Simulation summary

## tetragonal TiAgCuAl (P4mm, no. 99)
GGA-PBEsol results
volume per atom: 14.7 Å³ per atom

## rhombohedral KLuS2 (R-3m, no. 166)
r²SCAN results
volume per atom: 24.8 Å³ per atom
expt.: volume 24.61 Å³/atom (301 K, diffraction)

## lime (CaO), at 5 GPa
PET-MAD-S 1.6 (machine-learned potential) results
volume per atom: 13.2 Å³ per atom
expt.: CaO (Fm-3m) at ambient pressure: volume 13.97 Å³/atom (293 K, diffraction)

## hexagonal LuAuSn (P6_3mc, no. 186)
GGA-PBEsol results
volume per atom: 22.1 Å³ per atom
expt.: LuAuSn (F-43m): volume 23.58 Å³/atom (diffraction)

## frohbergite (FeTe2)
PET-OMat-S (machine-learned potential) results
volume per atom: 21.3 Å³ per atom
expt.: volume 21.44 Å³/atom (diffraction)

## 3C-SiC, at 9 GPa
PET-OMat-S (machine-learned potential) results
volume per atom: 10.1 Å³ per atom
expt.: SiC (F-43m) at ambient pressure: volume 10.35 Å³/atom (diffraction)

## O3-NaCoO2 (R-3m, no. 166)
GGA-PBE results
volume per atom: 9.7 Å³ per atom

## cubic NbW (Pm-3m, no. 221)
GGA-PBE results
volume per atom: 17.0 Å³ per atom

## rocksalt ScAs (Fm-3m, no. 225)
GGA-PBEsol results
volume per atom: 19.8 Å³ per atom
expt.: volume 20.39 Å³/atom (diffraction)

## hexagonal diamond Si
vdW-DF-cx results
volume per atom: 20.6 Å³ per atom
expt.: Si (Fd-3m): volume 20.02 Å³/atom (298 K, diffraction)

## orthorhombic PbSi3O8 (Immm, no. 71)
PET-OMAD-S (machine-learned potential) results
volume per atom: 9.4 Å³ per atom

## zincblende CdS, at 4 GPa
SCAN results
volume per atom: 23.7 Å³ per atom
expt.: CdS (F-43m) at ambient pressure: volume 24.81 Å³/atom (diffraction)